Computed values

C7Cr3Ta4 (#146), UUD spin structure | DFT (LDA) (remark: doubtful) | cell volume per atom: 10 Å³ per atom
Cd2Mg2Sr (#139) | PET-OMat-S (machine-learned potential) | cell volume per atom: 28 Å³ per atom
Co3Ni3Ru (#160) | DFT (r2SCAN) | cell volume per atom: 11 Å³ per atom
fluorite-type O2Sn (#225) | DFT-PBEsol | cell volume per atom: 11 Å³ per atom [experiment: O2Sn (P42/mnm): volume 11.91 Å³/atom (diffraction)]
Mg2KAlTe4 (I-42m) | DFT (r2SCAN) | cell volume per atom: 34 Å³ per atom
AgAs2Sc3Te2 (#115) | PET-MAD-S 1.6 (machine-learned potential) | cell volume per atom: 29 Å³ per atom
Co2Pb3Y3 (#12) | MACE-MPA-0 (machine-learned potential) | cell volume per atom: 24 Å³ per atom
AuBr2ClK2Rb2 (#10), +1.2% (001) biaxial strain | PET-OMAD-S (machine-learned potential) | cell volume per atom: 37 Å³ per atom